crystal & space group & case & theory & remark & result & expt. \\
\hline
tetragonal ZnO & P4₂/mnm & -2.25% [100] uniaxial strain & PBEsol & - & strain energy E_s 1.333 meV per atom; uniaxial stress (tension positive) -1.442 GPa & - \\
trigonal CdHg₃Zn₂Te₆ & P3m1 & - & SevenNet-l3i5 (machine-learned potential) & - & mean atomic volume 34.4 Å³ per atom & - \\
orthorhombic AlB₃N₃P & Pmm2 & at a pressure of 1.5 GPa & PBE+D3(BJ) & doubtful & harmonic mean of the directional hole effective masses 0.455 mₑ & - \\
wurtzite InAs & P63mc & +1.5% biaxial strain in the (0001) plane & PBE & - & out-of-plane strain normal to (0001) -0.781 % & - \\
monoclinic Ag₉CuIn₂Sn₄ & Cm & +2% [100] uniaxial strain & PBEsol & - & mean atomic volume 19.1 Å³ per atom & - \\
tetragonal BaAg₂GeS₄ & I4̄2m & - & PBEsol & - & lattice parameter a 6.733 angstrom; c-axis length 8.082 angstrom; D_calc 5.021 g/cm3; mean distance to the closest neighbouring atom 2.432 angstrom; shortest center-to-vertex distance in the Ag coordination polyhedron 2.554 angstrom; longest center-to-vertex distance in the Ag coordination polyhedron 2.554 angstrom & a = 6.82 Å (tetragonal), density = 4.898 g/cm³ (tetragonal, calculated from X-ray cell) \\
monoclinic HfZrCN & P2₁/m & - & MACE-MPA-0 (machine-learned potential) & - & heat of formation -1.43 eV per atom & - \\
cubic MgCu₂O₄ & Fd3̄m & - & MACE-MPA-0 (machine-learned potential) & - & heat of formation -1.15 eV per atom & - \\
Ga3PAs2 & P3m1 & P3m1 order with 17% unlike pairs & LDA & - & mean atomic volume 21.5 Å³ per atom & - \\
hexagonal GeSb4Te7 & P-3m1 & - & HSE06@PBE & doubtful: the step to a band edge, which was taken from another method's bands, may not hold here & calculated bandgap 0.26 eV & GeSb4Te7 (amorphous): optical gap = 0.5 eV (film, optical transmission) \\
BaTi2SnS6 & P4/mmm & - & PBE & - & mean atomic volume 22.0 Å³ per atom & - \\
orthorhombic MnFeCoNi & Amm2 & - & PBE & - & D_calc 7.974 g/cm3; mean distance to the closest neighbouring atom 2.465 angstrom; lattice parameter a 4.110 angstrom; b 5.621 angstrom; c-axis length 8.236 angstrom; average nearest-neighbor distance at the 14-coordinate Ni site 2.663 angstrom & - \\
rhombohedral Cs₄TiGeCl₁₂ & R3̄m & - & PBEsol & without LO-TO splitting & highest-frequency Γ mode without LO–TO splitting 356 cm⁻¹ & - \\
tetragonal Si₂C₃ & I4̄m2 & +2.4% [001] uniaxial strain & r2SCAN & - & harmonic mean of the directional hole effective masses 0.522 mₑ; strain energy E_s 7.505 meV per atom; uniaxial stress (tension positive) 10.99 GPa & - \\
orthorhombic CaCl₂ & Pnnm & - & PW91 & - & mean atomic volume 28.9 Å³ per atom & volume = 28.09 Å³/atom (diffraction) \\
AuGaO2 & P4/mmm & - & rVV10 & - & mean atomic volume 13.9 Å³ per atom & - \\